compound	symmetry	system	theory	remark	result	measured
Ag₂CuSn	P3m1, #156	-	SCAN	-	electronic DOS in a window of about ±0.2 eV centered on the Fermi energy 0.350 states/eV per atom; mean Fermi velocity ⟨vF⟩ 9.413 10⁵ m/s	-
ordered ScIn₀.₅Ga₀.₅Se₃	R3, #146	(0001) biaxial strain, ε = -1%	rVV10	doubtful: the gap is so narrow that the bands may be inverted	CBM effective mass 0.45 mₑ	-
CsV2PtAu	P21/c	-	GGA-PBE	-	unit-cell parameter a 8.306 Å; unit cell dimension b 7.509 Å; lattice parameter c 8.720 Å; angle between the a and c axes of the conventional cell 96.70 °	-
Ba2SrTi3O9	P4mm	-	vdW-DF-cx	-	CBM effective mass 0.62 mₑ	-
rock-salt ScN	Fm-3m	-	r²SCAN	-	longitudinal sound speed in the polycrystalline material 10.12 km/s; vt (polycrystal) 6.272 km/s; elastic-constant Debye temperature TD 913.4 K	Debye temperature = 721 K
beta-H₂NiO₂	-	initially C2/m	rev-vdW-DF2	-	formation energy per atom -0.90 eV per atom	formation enthalpy = -129.1 kcal/mol (298 K, EMF and calorimetry)
Mn4InAlB4	Cmmm	no spin	WC	-	electronic DOS in a window of about ±0.4 eV centered on the Fermi energy 0.695 states/eV per atom	-
α-anhydrous cadmium sulfate	-	-	MACE-MPA-0 (machine-learned potential)	-	volume per atom 12.8 Å³/atom	volume = 12.12 Å³/atom (diffraction)
NiPt	R3̄m, #166	-	GGA-PBE	-	electronic DOS in a window of about ±0.2 eV centered on the Fermi energy 1.412 states/eV per atom; mean Fermi velocity ⟨vF⟩ 3.410 10⁵ m/s; spin polarization near EF -60.43 %; largest local magnetic moment (spin contribution) 0.749 Bohr magnetons	Ni0.5Pt0.5 (alloy, Fm-3m): ordered moment = 0.28 μB (for Ni, magnetic diffuse neutron scattering)
S₄TaZr	P6̄m2, #187	-	PBE+D3(BJ)	-	formation energy per atom -1.31 eV per atom	-
GaAl2As3	P3m1	+2.4% biaxial strain in the (0001) plane	GGA-PBE	-	theoretical minimum direct energy gap 0.494 eV	-
CuHf₂Ni	Amm2, #38	-	GGA-PBEsol	-	volume per atom 16.1 Å³/atom	-
Hf2Si4C5	R-3m	on the lattice of Ti2Si4C5	rVV10	-	electronic DOS in a window of about ±0.4 eV centered on the Fermi energy 0.184 states/eV per atom	-
ordered Hf₀.₅Ti₀.₅O₂	I4̄m2, #119	at 5 gigapascals	LDA	-	unit-cell parameter a 3.833 Å; lattice parameter c 9.805 Å; ρ_calc 6.695 g/cm^3; mean NN distance 1.948 Å; distance from oxygen to the closest atom in its first coordination shell 1.938 Å; distance from oxygen to the furthest atom in its first coordination sphere 2.110 Å	Hf0.5Ti0.5O2 (Pbcn) at ambient pressure: density = 7.21 g/cm³
2H-elemental silicon	-	+3.6% (0001) biaxial strain, out-of-plane dimension fixed	r²SCAN	without LO-TO splitting	highest optical phonon frequency at Γ 491 cm⁻¹	unstrained Si (4-layer polytype, P63/mmc): highest zone-centre phonon = 516 cm⁻¹ (powder, Raman at room temperature)
ordered In₀.₅Ga₀.₅P	P3m1, #156	+4.5% shear deformation between [112̄0] and [11̄00]	CHGNet 0.3.0+D3(BJ) (machine-learned potential)	-	lowest Γ-point phonon frequency excluding acoustic modes (imaginary reported as negative) 19.91 cm⁻¹	-
Ba2ZrTiO6	Pmm2	+1.5% uniaxial strain along [001]	GGA-PBEsol	doubtful	hole effective mass (harmonic mean over directions) 1.314 mₑ	-
ordered SrHf₀.₅Zr₀.₅O₃	I4/m, #87	-	GGA-PBE	doubtful: it includes the strain energy of another functional's geometry	formation energy per atom -3.32 eV per atom	-
CuAl2-type chromium diantimonide	I4/mcm, #140	magnetic ordering: ferromagnetic	GGA-PBEsol	-	volume per atom 19.3 Å³/atom	CrSb2 (Pnnm): volume = 22.59 Å³/atom (diffraction)
C₅Si₃	P4̄3m, #215	-	GGA-PBE	-	formation energy per atom 0.14 eV per atom	-
2H-CuAlO2	P63/mmc	-1.2% biaxial strain in the (0001) plane	HSE06+D3(BJ)	-	theoretical minimum direct energy gap 3.915 eV	-
PbZrO3	Amm2	-	r²SCAN	-	unit-cell parameter a 4.138 Å; unit cell dimension b 5.896 Å; lattice parameter c 6.022 Å; ρ_calc 7.832 g/cm^3; mean NN distance 2.101 Å; distance from zirconium to the closest atom in its first coordination shell 2.020 Å	a = 4.134, b = 5.89, c = 5.897 Å (diffraction, on the paper's own axes); PbZrO3 (Pbam): density = 8.3 g/cm³
Hf₂O₈PbSi	I4̄m2, #119	-	mBJ	-	hole effective mass (harmonic mean over directions) 1.614 mₑ	-
ordered GaP₀.₆As₀.₄	R3m, #160	-	HSEsol	-	theoretical minimum direct energy gap 1.663 eV	GaP0.6As0.4 (alloy, F-43m): smallest direct gap = 2.16 eV (polycrystal, 1e+17 carriers per cm³, 300 K, electroreflectance)